Measurements on PbGeO3 (R-3) find a volume of 17.08 Å³/atom (293 K, diffraction).
Task: estimate the MACE-MPA-0+D3(BJ) (machine-learned potential) result for PbGeO3 (R32).
Answer: average volume per atom 13 Å^3/atom

Task: estimate the LDA result for Ni3Cu3Sn2 (Pm).
Answer: average volume per atom 13 Å^3/atom

Task: estimate the MACE-MPA-0 (machine-learned potential) result for AlAs$_2$Ga$_2$P (#156).
Answer: average volume per atom 23 Å^3/atom

Q: What does GGA-PBEsol give for TiSiC2 (P3m1) (+2% biaxial strain in the (0001) plane)?
A: The average volume per atom is 12 Å^3/atom.

As measured, Al2Cu (I4/mcm) has a volume of 14.96 Å³/atom (diffraction).
Task: estimate the PET-OMat-S (machine-learned potential) result for Al$_2$Cu (#164).
Answer: average volume per atom 15 Å^3/atom

Q: What does MACE-MPA-0 (machine-learned potential) give for CdSc2SnO6 (P-6m2) (at 6 GPa)?
A: The average volume per atom is 13 Å^3/atom.

Q: What does GGA-PBE give for PdCuAuAl (F-43m) (at 5 GPa)?
A: The average volume per atom is 15 Å^3/atom.

Q: What does CHGNet 0.3.0 (machine-learned potential) give for N$_6$Nb$_5$Ta (#189) ((0001)-plane biaxial strain: -1.6%)?
A: The average volume per atom is 11 Å^3/atom.

Task: estimate the PET-MAD-S 1.6 (machine-learned potential) result for Ru$_{11}$Ta (#155).
Answer: average volume per atom 14 Å^3/atom

Q: What does r²SCAN give for BaN$_8$Si$_6$ (#44)?
A: The average volume per atom is 12 Å^3/atom.

Task: estimate the GGA-PBE result for Al$_2$GaN$_3$ (#8) (ε_[100] = -2.4%, uniaxial).
Answer: average volume per atom 11 Å^3/atom

Task: estimate the rev-vdW-DF2 result for CuO$_2$Zn (#129).
Answer: average volume per atom 12 Å^3/atom